{"compound": "Sb2Te3", "space_group": "P-3m1", "system": "+3% uniaxial strain along [1-100], other dimensions held", "method": "PBEsol+D3(BJ)", "calculated min. direct gap [eV]": 0.204}
{"compound": "stibnite Sb₂S₃", "method": "HSE06+D3(BJ)", "calculated min. direct gap [eV]": 1.981, "measured": "smallest direct gap = 1.72 eV (single crystal, optical absorption)"}
{"compound": "Al1 Sb1 Si1", "space_group": "P3m1, No. 156", "system": "-1.5% biaxial strain in the (11-20) plane", "method": "DFT-HSE06", "calculated min. direct gap [eV]": 0.507}
{"compound": "As1 B2 P1", "space_group": "P3m1, No. 156", "system": "-1.2% biaxial strain in the (0001) plane", "method": "SCAN", "calculated min. direct gap [eV]": 2.818}
{"compound": "C1 Cl3 F3 Ge1", "space_group": "C2/m, No. 12", "system": "+3% uniaxial strain along [100]", "method": "HSE06+D3", "calculated min. direct gap [eV]": 6.501}
{"compound": "Cd1 Se3 Zn2", "space_group": "Cmc2₁, No. 36", "method": "GW (G0W0 from r2SCAN)", "calculated min. direct gap [eV]": 2.157}
{"compound": "C2 Hg1 N2 O2", "space_group": "Cmce, No. 64", "method": "CAM-B3LYP", "calculated min. direct gap [eV]": 8.023, "measured": "optical gap = 4.4 eV (optical measurement)"}
{"compound": "As1 Ca1 P1 Rb2 Sr1", "space_group": "Pm, No. 6", "system": "-1.5% uniaxial strain along [100]", "method": "PBE0", "calculated min. direct gap [eV]": 2.673}